DFT results

crystal & symmetry & lab value & method & remark & result \\
\hline
Sc$_{15}$N$_{17}$ & P4/nmm, No. 129 & - & r2SCAN+rVV10 & - & calculated direct band gap 0.30 eV \\
PbS & P4/ncc & PbS (rocksalt, Fm-3m): smallest direct gap 0.41 eV (300 K, direct) & DFT-HSE06 & - & calculated direct band gap 1.87 eV \\
Ca3SnTe4 & Pm-3m & - & DFT-HSE06 & - & calculated direct band gap 0.73 eV; calculated band gap including spin-orbit coupling 0.39 eV \\
Nd2MgGeO6 & P21/c & - & DFT-HSE06 & 4f levels left out & calculated direct band gap 6.69 eV \\
BiSc$_{3}$S$_{6}$ & Ia$\bar{3}$, No. 206 & - & DFT-HSE06 & - & calculated direct band gap 1.88 eV; calculated band gap including spin-orbit coupling 1.57 eV; calculated density 3.89 g/cm^3; signed distance to the hull of all other phases (positive above) 62 meV atom⁻¹ \\
Hg$_{4}$SnSe$_{6}$ & C222, No. 21 & - & DFT-HSE06 & - & calculated direct band gap 0.70 eV; calculated band gap including spin-orbit coupling 0.58 eV \\
BaCuTeF & P4/nmm, No. 129 & band gap 2.3 eV, band gap 2.3 eV (P4/nmm, 298 K, bulk) & DFT-HSE06 & - & calculated direct band gap 1.94 eV; calculated band gap including spin-orbit coupling 1.72 eV \\
cubic Sr3AsBr3 & Pm-3m, no. 221 & - & DFT-HSE06 & - & calculated direct band gap 2.29 eV \\
cristobalite-type BAsO$_{4}$ & - & - & DFT-HSE06 & - & calculated direct band gap 7.28 eV; calculated band gap including spin-orbit coupling 6.88 eV \\
Li2MgZrO4 & Imm2 & - & DFT-HSE06 & - & calculated direct band gap 5.03 eV; calculated band gap including spin-orbit coupling 4.78 eV \\
BaY$_{2}$O$_{4}$ & Pnma, No. 62 & - & DFT-HSE06 & - & calculated direct band gap 4.86 eV; calculated band gap including spin-orbit coupling 4.85 eV; calculated density 5.81 g/cm^3; signed distance to the hull of all other phases (positive above) -19 meV atom⁻¹ \\
LiMg$_{5}$Nb$_{5}$O$_{17}$(SO$_{4}$) & P1, No. 1 & - & r2SCANh & - & calculated direct band gap 5.01 eV; calculated density 3.83 g/cm^3; signed distance to the hull of all other phases (positive above) 95 meV atom⁻¹ \\
orthorhombic Cu$_{2}$GeSe$_{3}$ & - & band gap 0.78 eV, density 5.57 g/cm³ & DFT-HSE06 & - & calculated direct band gap 0.15 eV; calculated density 5.53 g/cm^3; signed distance to the hull of all other phases (positive above) -14 meV atom⁻¹ \\
enargite Cu$_{3}$AsS$_{4}$ & - & smallest direct gap 1.44 eV (optical and photocurrent spectra), band gap 1.24 eV & DFT-HSE06 & - & calculated direct band gap 0.93 eV; calculated band gap including spin-orbit coupling 0.93 eV \\
Li$_{4}$Ba$_{2}$CaSi$_{2}$N$_{6}$ & C2/m, No. 12 & - & DFT-HSE06 & - & calculated direct band gap 2.95 eV; calculated band gap including spin-orbit coupling 2.95 eV \\
Ce2Y4Zr3O14Cl2F2 & P-3m1 & - & r2SCAN+rVV10 & - & calculated direct band gap 2.21 eV \\